## RhPtO4 in Cmmm, (010) surface, 6.5 Å film
DFT (PBE) results
electronic density of states near the Fermi level (within about 0.2 eV): 0.699 states/eV per atom

## Mo3 Se3 Te5 Zr1 in #6, two-dimensional crystal, number of layers: 2
vdW-DF-C09 results
remark: doubtful
WF: 5.41 eV

## ordered Mg0.25Cd0.25Zn0.5Te in #8
SevenNet-l3i5 (machine-learned potential) results
cell volume per atom: 32.5 A^3/atom

## Hf1 O8 Ti2 W1 in #35, scandium incorporated on the titanium sublattice (Sc_Ti) (site 2 of 2), 1 out of 4
DFT (PBE) results
cell parameter a: 6.688 angstrom
b-axis length: 6.778 angstrom
cell length c: 6.177 angstrom
average bond length at the dopant site (6 nearest neighbors): 2.122 angstrom
relative variation of the volume per atom: 1.609 %

## (110) N2 O1 Si2 surface in #36, 9.4 Å slab
PBE+D3 results
remark: doubtful: it includes the strain energy of another functional's geometry
surface energy γ: 1.98 J/m^2

## Bi1 Na1 O6 Ti1 Zr1 in #8
DFT (PBE) results
mean nearest-neighbour (NN) separation for titanium: 1.717 angstrom
mean nearest-neighbour (NN) separation for zirconium: 1.905 angstrom

## Ir1 Te2 in #12
MACE-MPA-0 (machine-learned potential) results
cell volume per atom: 24.7 A^3/atom
experimental value: Ir1 Te2 (C2): volume 23.77 Å³/atom (100 K, diffraction)

## ordered Cd0.4Hg0.2Zn0.4Se0.2S0.8 in #8
DFT (PBE) results
density: 5.189 g/cm^3
mean distance to the closest neighbouring atom: 2.458 angstrom
cell parameter a: 13.59 angstrom
b-axis length: 4.089 angstrom
cell length c: 10.05 angstrom
conventional unit cell angle β: 118.9 °

## Mg2SnSiN4 in I-4, (100) surface, 4.7 Å film
DFT-LDA results
IP: 4.60 eV

## Al1 N4 Sc2 Y1 in #119
RPBE results
electron effective mass: 0.21 m_0

## Ga4AlAs5 in Cm, Sn substituting for Ga (site 2 of 4), 1 in 12
DFT (r2SCAN) results
cell parameter a: 7.017 angstrom
b-axis length: 4.054 angstrom
cell length c: 16.60 angstrom
average bond length at the dopant site (4 nearest neighbors): 2.643 angstrom
relative variation of the volume per atom: 2.699 %

## AgCoO2 in R-3m, (11-20) surface, 4.3 Å film
DFT-LDA results
WF: 4.97 eV

## (0001) hcp Rh surface, 11.0 Å slab
DFT (PBE) results
electronic density of states near the Fermi level (within about 0.2 eV): 1.788 states/eV per atom

## (110) B2 NiAl surface, 8.2 Å slab
WC results
remark: doubtful: it includes the strain energy of another functional's geometry
surface energy γ: 1.80 J/m^2

## CoFe in Cmmm, (010) surface, 12.0 Å film
RPBE results
magnetic moment: 2.22 μB per atom

## Ag1 Al1 Cl4 in #12, two-dimensional crystal, number of layers: 2
HSE06@PBE results
IP: 7.66 eV